First-principles data

[HSE06] zircon-type ScPO4 (I41/amd, tetragonal): calculated energy gap = 6.70 eV; vs observed: optical gap = 7.5 eV (powder, exciton peak in VUV luminescence excitation spectrum)
[r2SCAN] pyrite FeS2 (100) surface, spin polarization neglected: E_surf = 1.19 J/m2
[PBEsol] orthorhombic Sc2Co3Ge5 (scandium cobalt germanide) (Cmc21, orthorhombic), (021) surface plane, spin polarization neglected: E_surf = 1.61 J/m2
[the RPA on the bulk modulus (on r2SCAN's orbitals)] CaF2-type CoSi2: B0 (RPA) = 184 GPa; vs observed: CoSi2 (Fm-3m): bulk modulus = 158 GPa (298 K, 660 Å film on Si(100), from fitted C11 and C12, Brillouin scattering)
[r2SCAN] orthorhombic Ba-Pd-Tl compound BaPdTl (Pbcm, orthorhombic): cell volume per atom = 28.7 Å^3/atom
[a fit to the RPA's screening (on r2SCAN's bands)] orthorhombic CdAlSbSe (Pca21, orthorhombic): range-separation parameter = 1.15 Å⁻¹
[r2SCAN] spinel ZnFe2O4: calculated energy gap = 1.31 eV; vs observed: band gap = 1.92 eV (spinel)
[B3LYP] Cd15InSe16 (Im-3m): E_f = -0.57 eV per atom